{"formula": "As1 Au1 Pd1 Sb1 Sr1", "sg": "P4/nmm", "xc": "DFT-PBEsol", "electronic density of states near the Fermi level (within about 0.2 eV) [states/eV per atom]": 0.338}
{"formula": "Al1 Co1 Ru1 Ti1", "sg": "Pmmm", "xc": "DFT (LDA)", "electronic density of states near the Fermi level (within about 0.2 eV) [states/eV per atom]": 0.165, "average band velocity magnitude at EF [10⁵ m/s]": 3.303, "modulus of rigidity (Hill average) [GPa]": 122.1, "Young's modulus (Voigt–Reuss–Hill average) [GPa]": 311.1, "Poisson's ratio (Voigt–Reuss–Hill average)": 0.274, "polycrystalline P-wave velocity [km s⁻¹]": 7.082}
{"formula": "Os1 Ta3", "sg": "Pm-3n", "case": "+1.5% uniaxial strain along [110], other dimensions held", "xc": "DFT (LDA)", "electronic density of states near the Fermi level (within about 0.2 eV) [states/eV per atom]": 0.604}
{"formula": "Cu3Au-type HfIr3", "case": "at 2 GPa", "xc": "DFT (LDA)", "electronic density of states near the Fermi level (within about 0.2 eV) [states/eV per atom]": 0.667, "average band velocity magnitude at EF [10⁵ m/s]": 5.268, "modulus of rigidity (Hill average) [GPa]": 180.1, "Young's modulus (Voigt–Reuss–Hill average) [GPa]": 457.7, "C11 [GPa]": 487.6, "C12 [GPa]": 255.6}
{"formula": "YScTi4Co2", "sg": "Pm", "xc": "DFT-r2SCAN", "remark": "doubtful: the average over energy may be far from the value at the Fermi level itself, and can even change the other way", "electronic density of states near the Fermi level (within about 0.2 eV) [states/eV per atom]": 1.213}
{"formula": "Co3 Cu2 Ni1", "sg": "P4mm", "case": "+1% biaxial strain in the (001) plane, other dimensions held", "xc": "DFT (LDA)", "electronic density of states near the Fermi level (within about 0.2 eV) [states/eV per atom]": 1.025, "spin polarisation of the electronic states near the Fermi level [%]": -64.82, "maximum spin magnetic moment on a single atom [Bohr magnetons]": 1.551}
{"formula": "Ca1 In2 Sb1", "sg": "P4/mmm", "case": "on the lattice of CaIn2Bi", "xc": "LAK", "electronic density of states near the Fermi level (within about 0.2 eV) [states/eV per atom]": 0.409}
{"formula": "hexagonal epsilon-NbN", "case": "at 6 GPa", "xc": "DFT-r2SCAN", "electronic density of states near the Fermi level (within about 0.2 eV) [states/eV per atom]": 0.531}
{"formula": "Cu4 Mg1 Ta1", "sg": "F-43m", "case": "+1.5% biaxial strain in the (001) plane", "xc": "DFT-PBEsol", "electronic density of states near the Fermi level (within about 0.2 eV) [states/eV per atom]": 0.714, "total energy per atom referenced to zero strain [meV/atom]": 3.776, "average of the two in-plane principal stresses (tension taken as positive) [GPa]": 3.030}
{"formula": "Ru1 Si2", "sg": "Fm-3m", "xc": "DFT-PBEsol", "electronic density of states near the Fermi level (within about 0.2 eV) [states/eV per atom]": 0.732, "average band velocity magnitude at EF [10⁵ m/s]": 5.779}
{"formula": "Al4 Ge2 Ni1 Y2", "sg": "I4/mmm", "case": "-3.6% biaxial strain in the (110) plane, other dimensions held", "xc": "DFT-PBEsol", "remark": "doubtful", "electronic density of states near the Fermi level (within about 0.2 eV) [states/eV per atom]": 0.325}
{"formula": "Co1 Mn3 Sn2 V2", "sg": "R3m", "xc": "WC", "remark": "doubtful: the average over energy may be far from the value at the Fermi level itself, and can even change the other way", "electronic density of states near the Fermi level (within about 0.2 eV) [states/eV per atom]": 0.431}
{"formula": "Fe6 Pd1 Pt1", "sg": "Fm-3m", "case": "+0.5% uniaxial strain along [001]", "xc": "DFT-PBEsol", "electronic density of states near the Fermi level (within about 0.2 eV) [states/eV per atom]": 1.100, "spin polarisation of the electronic states near the Fermi level [%]": -58.06, "maximum spin magnetic moment on a single atom [Bohr magnetons]": 2.625, "magnetocrystalline anisotropy K per atom (K > 0 for an easy axis) [meV/atom]": -0.009, "K_MCA (> 0 for an easy axis) [MJ/m³]": -0.116, "orbital moment of the most magnetic element [Bohr magnetons]": 0.072}
{"formula": "NbMo7", "sg": "P4/mmm", "case": "at 20 GPa", "xc": "DFT-HSE06", "electronic density of states near the Fermi level (within about 0.2 eV) [states/eV per atom]": 0.385}
{"formula": "CSi4", "sg": "Imm2", "xc": "GFN1-xTB (tight binding)", "remark": "doubtful: the k-mesh, or the interpolation on it, may be too coarse", "electronic density of states near the Fermi level (within about 0.2 eV) [states/eV per atom]": 0.059}
{"formula": "BaCa2Hg4", "sg": "Immm", "xc": "DFT-r2SCAN", "electronic density of states near the Fermi level (within about 0.2 eV) [states/eV per atom]": 0.692}
{"formula": "O2 Pb1", "sg": "I41/amd", "xc": "WC", "electronic density of states near the Fermi level (within about 0.2 eV) [states/eV per atom]": 0.546}
{"formula": "Ce4 N4 Pd1 Pt1", "sg": "Cmmm", "xc": "DFT-r2SCAN", "electronic density of states near the Fermi level (within about 0.2 eV) [states/eV per atom]": 1.435}
{"formula": "TiPdNi4", "sg": "F-43m", "case": "-2.4% uniaxial strain along [001]", "xc": "vdW-DF2", "electronic density of states near the Fermi level (within about 0.2 eV) [states/eV per atom]": 1.152, "total energy per atom referenced to zero strain [meV/atom]": 4.097, "tension-positive uniaxial stress [GPa]": -4.111}
{"formula": "Ir1 Si2 Ti2", "sg": "P4/mbm", "xc": "DFT-HSE06", "electronic density of states near the Fermi level (within about 0.2 eV) [states/eV per atom]": 0.315, "modulus of rigidity (Hill average) [GPa]": 137.0, "Young's modulus (Voigt–Reuss–Hill average) [GPa]": 335.6, "C11 [GPa]": 424.0, "C12 [GPa]": 151.6, "C13 [GPa]": 105.7}
{"formula": "Co3Ni", "sg": "Pm-3m", "case": "at 8 GPa", "xc": "mBEEF", "remark": "doubtful: the cells may be in different spin or electronic states, so their differences needn't come from the stated change", "electronic density of states near the Fermi level (within about 0.2 eV) [states/eV per atom]": 0.624, "average band velocity magnitude at EF [10⁵ m/s]": 4.305, "spin polarisation of the electronic states near the Fermi level [%]": -62.54, "maximum spin magnetic moment on a single atom [Bohr magnetons]": 1.881}
{"formula": "CuZr", "sg": "Cm", "case": "-3% uniaxial strain along [001]", "xc": "DFT-r2SCAN", "electronic density of states near the Fermi level (within about 0.2 eV) [states/eV per atom]": 0.881, "total energy per atom referenced to zero strain [meV/atom]": 3.507, "tension-positive uniaxial stress [GPa]": -2.161}
{"formula": "Co2 Mo1 Si3 Ti3", "sg": "Amm2", "case": "-1% biaxial strain in the (001) plane", "xc": "HSEsol+SOC", "electronic density of states near the Fermi level (within about 0.2 eV) [states/eV per atom]": 0.370}
{"formula": "MnGe", "sg": "Pm-3m", "expt.": "MnGe (P213): ordered moment 1.81 μB (for Mn, in a model of a helix of constant moment, at 1.8 K, by neutron diffraction, on a powder)", "xc": "HSE12s", "electronic density of states near the Fermi level (within about 0.2 eV) [states/eV per atom]": 0.365, "spin polarisation of the electronic states near the Fermi level [%]": -27.04, "maximum spin magnetic moment on a single atom [Bohr magnetons]": 4.352}